DFT results

rhombohedral silver bismuth tantalum oxide Ag2BiTaO6(01-15) surface in R-3, No. 148; r²SCAN+rVV10 (remark: may be polar); E_surf: 0.98 J/m2
Hf2Be2I in P-6m2; GGA-PBE; magnetic moment per atom: 0.00 μB/atom
WSe2, doped with 10^20.3 cm⁻³ Nb, grown at 700 °C with anion share 0.65; r²SCAN (remark: in holes, at the solubility limit); log10 of the doping limit in cm⁻³: 20.78
rhombohedral copper aluminum germanide Cu2Al3Ge(0001) surface in R3m, No. 160; r²SCAN; E_surf: 1.02 J/m2
Bi2P4O13 in C2/c; r²SCAN; volume per atom: 13.9 Å³ per atom [experimental value: volume = 13.81 Å³/atom (diffraction)]
orthorhombic barium nickel phosphide BaNiP in Cmce, No. 64; r²SCAN; volume per atom: 22.5 Å³ per atom
cubic cesium lithium scandium bromide Cs2LiScBr6 in Fm-3m, No. 225; r²SCAN with spin-orbit coupling, ΔSCF scaled to measurement; A-band excitation energy of Bi(III): 3.28 eV
germanium-doped GaAs with a dopant concentration of 10^17.9 cm⁻³, grown at 1000 °C and anion share 0; HSE (33% exact exchange) defect energies in mass action; log₁₀(p/cm⁻³): 17.71; thermodynamic supersaturation: -0.976 eV
rhombohedral GaAlSeS2 in R-3m, No. 166; optB86b-vdW; volume per atom: 21.3 Å³ per atom
YZr2Po3Te3 in P-31m; r²SCAN+rVV10; magnetic moment per atom: 0.00 μB/atom
Si: the Si(001) surface with 2 Br and 2 Si added, structure 978bb5; PBEsol; relative energy (starting structure = 0): -0.46 eV
trigonal rubidium radium hydride Rb3RaH5 in P-3m1, No. 164; r²SCAN; calculated density: 3.55 g/cm³; energy relative to competing phases: 17 meV atom⁻¹; cohesive energy (E_coh): 2.04 eV per atom
trigonal calcium bismuth chloride Ca3Bi2Cl12 in P312, No. 149; r²SCAN+rVV10; calculated density: 3.30 g/cm³; energy relative to competing phases: 32 meV atom⁻¹; cohesive energy (E_coh): 3.65 eV per atom
NpO3 in I4/mcm; HSE; formation energy: -2.88 eV per atom
orthorhombic lithium aluminum titanium oxide LiAlTiO4 in Imma, No. 74; r²SCAN; formation energy: -3.09 eV per atom
YOF in P-3m1, (0001) surface; band alignment in G0W0 (on r²SCAN's bands); quasiparticle ionisation energy (IE) from G_0W_0: 8.19 eV; electron affinity χ of the lowest-energy surface from G_0W_0: 0.79 eV